Calculated properties

| compound | symmetry | case | theory | remark | V/N [A^3/atom] | expt. |
|---|---|---|---|---|---|---|
| Ga2Si2S5O | Cm | - | SevenNet-l3i5 (machine-learned potential) | - | 19 | - |
| CuGaTe2 | Pm | -0.8% biaxial strain in the (001) plane | r2SCAN+D3(BJ) | - | 26 | - |
| CrTi2HfN4 | R3m | at 4 GPa | PBEsol | - | 9 | - |
| FePt3Co12 | P4/mmm | - | EAM (force field) | - | 12 | - |
| C10H12As2O4 | P-1 | - | r2SCAN+D3(BJ) | - | 11 | - |
| tetragonal AgAuB2S4 | No. 82 | - | r2SCAN | - | 16 | - |
| monoclinic Mg2Cd2TeSe3 | No. 6 | - | PBEsol | - | 29 | - |
| monoclinic Sr2CaMgCu4Sb4 | No. 12 | biaxial ε∥ = -1%, (001) plane | PBEsol | - | 22 | - |
| trigonal Ga3Se2S | No. 156 | biaxial ε∥ = +0.75%, (0001) plane | r2SCAN+D3(BJ) | - | 24 | - |
| monoclinic Ca4H6BrCl | No. 12 | under uniaxial strain of +1.5% in the [010] direction | SevenNet-0 (machine-learned potential) | - | 15 | - |
| C9H3Cl2NO2S | C2/c | at 3 GPa | PET-OMAD-S+D3(BJ) (machine-learned potential) | - | 11 | C9H3Cl2NO2S (C2/c) at ambient pressure: volume 13.11 Å³/atom (120 K, diffraction) |
| orthorhombic TiNbMo5 | No. 42 | under uniaxial strain of -1% in the [010] direction | r2SCAN | - | 16 | - |
| cubic Lu4NO3 | No. 221 | - | HSE06 | - | 13 | - |
| rhombohedral Hf2Ti2NbN5 | No. 166 | - | HISS | - | 10 | - |
| tetragonal Li5PTe | No. 123 | - | r2SCAN | - | 17 | - |
| Ni4HfSi3 | Cmm2 | - | HSE06 | doubtful: it relaxed to a cell whose proportions differ from the given one's by over 8% | 13 | - |